Within r2SCAN meta-GGA, the (11-22) facet of BiGeAsO6 (P312) is found to have an IP of 6.94 eV. Ag3HgVO4 (P1) (carriers: electrons) was studied in HSE06 with spin-orbit coupling where it matters, over all directions, where its electron effective mass equals 0.57 m_e. Ga4Bi3Sb (I-42m) was studied in r2SCAN meta-GGA, where its heat of formation equals -0.07 eV per atom. BiNb3S6 (P6322) was studied in r2SCAN meta-GGA, where its volume equals 20.9 Å³/atom. Within an optimally tuned hybrid (PBE-based, with a spin-orbit correction), BaPbSn2O6 (R3) is found to have a calculated energy difference ΔEg between the smallest direct and fundamental band gaps using the optimally tuned (OT) hybrid of 0.49 eV. Within r2SCAN meta-GGA, Th3P4-type Ti3N4 is found to have a volume of 9.1 Å³/atom. HfPtBi (F-43m) was studied in r²SCAN+rVV10, where its incompressibility equals 126 GPa. corundum-type Mg4Ta2O9 (P-3c1) was studied in DD-RSH-CAM with spin-orbit coupling, where its calculated band gap equals 7.63 eV. Within r2SCAN meta-GGA, Ba4SrSn5O15 (P4/mmm) is found to have a volume of 14.0 Å³/atom. Within r²SCAN+U, Al19CrO30 (P1) is found to have a heat of formation of -3.34 eV per atom. Within r2SCAN meta-GGA, LaRu2As2 (I4/mmm) is found to have a logarithmic average phonon frequency ω_log in r2SCAN of 5.4 meV, a clean-limit London penetration depth (r2SCAN) of 73 nm, a r2SCAN superconducting coherence length in the clean limit of 40 nm, a superconducting gap variation over the Fermi surface (r2SCAN) of 80 % and an electron–phonon coupling constant times mean square phonon energy in r2SCAN of 146 meV². Within HSE06 hybrid DFT, Ca3V2O8 (P21/c) is found to have a calculated Eg (direct) of 5.63 eV and a calculated density of 2.55 g/cm³. In the lab, Ca3V2O8 (II, trigonal, R3c) shows a density of 3.177 g/cm³ (X-ray). In the lab, Ca3V2O8 (R3c) shows a band gap of 3.55 eV (powder, UV-vis diffuse reflectance). BeB4S7 (Cc) was studied in r2SCAN meta-GGA, where its volume equals 14.3 Å³/atom. Within r2SCAN meta-GGA, Lu2ScGa3O9 (P6_3cm) is found to have a heat of formation of -2.98 eV per atom. Within r2SCAN meta-GGA, YSiAsO6 (P312) is found to have a net spin moment of 0.00 μ_B/atom. Within r2SCAN meta-GGA, Ga2AlV3O12 (P-1) is found to have a net spin moment of 0.00 μ_B/atom. Within r2SCAN meta-GGA, the (201) facet of Ho2Al (Pnma) is found to have a surface energy σ of 1.30 J/m^2. SeS (P3221) was studied in r²SCAN+D4, where its incompressibility equals 16 GPa. Na2Gd3VW4O20 (I-4) was studied in r2SCAN meta-GGA, where its G-modulus equals 32 GPa and its Young's modulus (Y) equals 86 GPa. Within r2SCAN meta-GGA, Ga7N6 (R3m) is found to have a heat of formation of -0.57 eV per atom. Within r²SCAN+rVV10, KAgSe (Cmcm) is found to have a net spin moment of 0.00 μ_B/atom. The (001) surface of IrTe3 (Pnnm) was studied in r²SCAN+rVV10 (remark: may be polar), where its surface energy σ equals 0.73 J/m^2. MoP2S2 (P3m1) was studied in HSE06+D3, where its calculated band gap equals 0.88 eV. Within r2SCAN meta-GGA, Gd2Hf2O7 (Fd-3m) is found to have a net spin moment of 0.00 μ_B/atom.